{"formula": "Td-tungsten ditelluride", "xc": "HSE06+D3", "remark": "without LO-TO splitting", "highest zone-center phonon [cm-1]": 254}
{"formula": "zinc-blende InP", "sg": "F-43m", "experimental value": "highest zone-centre phonon 306.9 cm⁻¹ (zinc blende (B3), confocal micro-Raman)", "xc": "PBE+D3", "remark": "without LO-TO splitting", "highest zone-center phonon [cm-1]": 297}
{"formula": "corundum-type Mg4Ta2O9", "experimental value": "highest zone-centre phonon 823 cm⁻¹ (powder, 84 K, Raman scattering)", "xc": "AM05", "remark": "without LO-TO splitting", "highest zone-center phonon [cm-1]": 804}
{"formula": "B1 calcium selenide", "experimental value": "highest zone-centre phonon 168 cm⁻¹ (single crystal, infrared reflection)", "xc": "LDA", "remark": "without LO-TO splitting", "highest zone-center phonon [cm-1]": 191}
{"formula": "perovskite KMgF3", "sg": "Pm-3m", "experimental value": "highest zone-centre phonon 456.7 cm⁻¹ (single crystal, infrared reflectivity at room temperature)", "xc": "LDA", "remark": "without LO-TO splitting", "highest zone-center phonon [cm-1]": 513}
{"formula": "cobalt triantimonide", "sg": "Im-3, cubic", "experimental value": "highest zone-centre phonon 275 cm⁻¹ (infrared reflectivity)", "xc": "r2SCAN0", "remark": "without LO-TO splitting", "highest zone-center phonon [cm-1]": 287}
{"formula": "monoclinic gallium(III) sulfide", "sg": "Cc, monoclinic", "experimental value": "highest zone-centre phonon 411 cm⁻¹ (powder, infrared spectroscopy)", "xc": "r2SCAN", "remark": "without LO-TO splitting", "highest zone-center phonon [cm-1]": 405}
{"formula": "silver tungstate", "sg": "Pnn2, orthorhombic", "experimental value": "Ag2WO4 (Fd-3m): highest zone-centre phonon 912 cm⁻¹ (powder, micro-Raman)", "xc": "revTPSS", "remark": "without LO-TO splitting", "highest zone-center phonon [cm-1]": 855}
{"formula": "B1 niobium carbide", "experimental value": "zone-centre TO phonon 17 THz, or 567 cm⁻¹ (zone-centre optical mode, TO and LO not distinguished)", "xc": "RPBE", "remark": "without LO-TO splitting", "highest zone-center phonon [cm-1]": 505}
{"formula": "perovskite KCoF3", "sg": "Pm-3m", "experimental value": "highest zone-centre phonon 423 cm⁻¹ (at room temperature, by infrared reflectivity, on a single crystal)", "xc": "r2SCAN+D4", "remark": "without LO-TO splitting", "highest zone-center phonon [cm-1]": 445}
{"formula": "rock-salt lithium chloride", "sg": "Fm-3m, cubic", "experimental value": "LiCl (Fm-3m): highest zone-centre phonon 201 cm⁻¹ (film, far-infrared transmission)", "xc": "HSE06", "remark": "without LO-TO splitting", "highest zone-center phonon [cm-1]": 175}
{"formula": "β-potassium sulfate", "experimental value": "highest zone-centre phonon 1146 cm⁻¹ (powder, Raman)", "xc": "rVV10", "remark": "without LO-TO splitting", "highest zone-center phonon [cm-1]": 1087}
{"formula": "B2 thallium bromide", "experimental value": "zone-centre TO phonon 43 cm⁻¹ (infrared reflectivity oscillator fit)", "xc": "HSE06", "remark": "too near zero to be told from an imaginary frequency; without LO-TO splitting", "highest zone-center phonon [cm-1]": 20}
{"formula": "Li2ZrF6", "sg": "P-31m", "xc": "rVV10", "remark": "without LO-TO splitting", "highest zone-center phonon [cm-1]": 561}
{"formula": "Ta2AlC MAX phase", "sg": "P6_3/mmc, hexagonal", "xc": "LAK", "remark": "without LO-TO splitting", "highest zone-center phonon [cm-1]": 667}
{"formula": "chalcostibite CuSbS2", "sg": "Pnma", "experimental value": "CuSbS2 (orthorhombic chalcostibite, Pnma): highest zone-centre phonon 332 cm⁻¹ (film, Raman spectroscopy)", "xc": "B3LYP", "remark": "without LO-TO splitting", "highest zone-center phonon [cm-1]": 339}
{"formula": "CuFeS2", "sg": "I-42d", "xc": "vdW-DF3-opt2", "remark": "without LO-TO splitting", "highest zone-center phonon [cm-1]": 374}
{"formula": "rock-salt potassium iodide", "experimental value": "KI (Fm-3m): highest zone-centre phonon 101 cm⁻¹ (film, far-infrared transmission)", "xc": "revTPSS", "remark": "without LO-TO splitting", "highest zone-center phonon [cm-1]": 90}
{"formula": "Li3NiCoMnO6", "sg": "C2, monoclinic", "xc": "MS2", "remark": "without LO-TO splitting", "highest zone-center phonon [cm-1]": 614}
{"formula": "zinc-blende AlAs", "sg": "F-43m", "experimental value": "highest zone-centre phonon 363 cm⁻¹ (zinc blende, Raman)", "xc": "BLYP", "remark": "without LO-TO splitting", "highest zone-center phonon [cm-1]": 333}
{"formula": "gallium phosphide", "experimental value": "highest zone-centre phonon 367 cm⁻¹ (zinc blende, Raman spectroscopy)", "xc": "HSEsol", "remark": "without LO-TO splitting", "highest zone-center phonon [cm-1]": 371}
{"formula": "skutterudite cobalt triarsenide", "sg": "Im-3, cubic", "xc": "BEEF-vdW", "remark": "without LO-TO splitting", "highest zone-center phonon [cm-1]": 297}
{"formula": "cubic boron phosphide", "experimental value": "highest zone-centre phonon 794 cm⁻¹ (zinc blende, 300 K, Raman scattering)", "xc": "PBEsol", "remark": "without LO-TO splitting", "highest zone-center phonon [cm-1]": 812}
{"formula": "scheelite YLF", "experimental value": "highest zone-centre phonon 447 cm⁻¹ (Raman)", "xc": "RPBE", "remark": "without LO-TO splitting", "highest zone-center phonon [cm-1]": 414}